Calculated properties

At the GW (G₀W₀@PBE) level, rock-salt barium oxide (Fm-3m, no. 225) shows a theoretical bandgap energy of 3.11 eV. In the lab, it shows a band gap of 4.0 eV (rocksalt). According to optB88-vdW, TiO2 (titanium dioxide) (P6_222, no. 180) (biaxial ε_∥ = -1%, (10-10) plane) has a theoretical bandgap energy of 3.36 eV. When TiO2 (TiO2(B)) is measured, the band gap is 3.0 eV (n-type). At the revPBE level, CsSnClI2 (Pmmm, no. 47) (uniaxial [010] strain of -1%) shows a theoretical bandgap energy of 1.83 eV. According to LDA, AlB2As3 (P-3m1, no. 164) (at a pressure of 1 GPa) has a theoretical bandgap energy of 0.00 eV. At the rev-vdW-DF2 level, MoSbI (P-6m2, no. 187) (at the lattice parameters of MoAsI) shows a theoretical bandgap energy of 0.00 eV. According to WC, GaP (gallium phosphide) (R-3m, no. 166) has a theoretical bandgap energy of 0.68 eV. Experimentally, GaP (phase not stated) has a band gap of 2.26 eV (indirect, p-type). According to vdW-DF-C09, BaAl2ZrO6 (R32, no. 155) has a theoretical bandgap energy of 3.01 eV. According to GGA-PBEsol, Ruddlesden-Popper barium orthostannate (I4/mmm, no. 139) has a theoretical bandgap energy of 2.68 eV. According to HSE, SiGe (P3m1, no. 156) (uniaxial [0001] strain of +2%) has a theoretical bandgap energy of 0.98 eV. Measurements on Si0.5Ge0.5 (alloy, amorphous) find an optical gap of 1.45 eV (film, hydrogenated a-Si,Ge:H, about 50 at.% Ge, glow discharge, Tauc plot). According to GGA-PBE, KIn2CSb (P4mm, no. 99) (biaxial ε_∥ = +3%, (001) plane) has a theoretical bandgap energy of 0.00 eV. At the HSEsol level, an atomically thin sheet of HfZrSe4 (uniaxial ΔL/L_0 = +2.4% along the in-plane direction orthogonal to a shortest lattice vector) shows a theoretical bandgap energy of 1.07 eV. At the HSE06@PBE level, GaAl2N3 (P3m1) shows a theoretical bandgap energy of 4.33 eV. Experimentally, GaAl2N3 (alloy, P63mc) has a band gap of 4.87 eV (film, optical transmittance and reflectance). According to r²SCAN, ZrTiCl8 (P2, no. 3) (biaxial ε_∥ = +1%, (001) plane) has a theoretical bandgap energy of 2.81 eV. According to TPSS, Fe13Sn3 (Pm-3m, no. 221) has a theoretical bandgap energy of 0.00 eV. According to GGA-PBEsol, TiNbGe2 (Cmmm, no. 65) has a theoretical bandgap energy of 0.00 eV. According to PBE0@PBE, Ga4Al4P7As (P3m1, no. 156) (uniaxial [0001] strain of +1%) has a theoretical bandgap energy of 2.47 eV.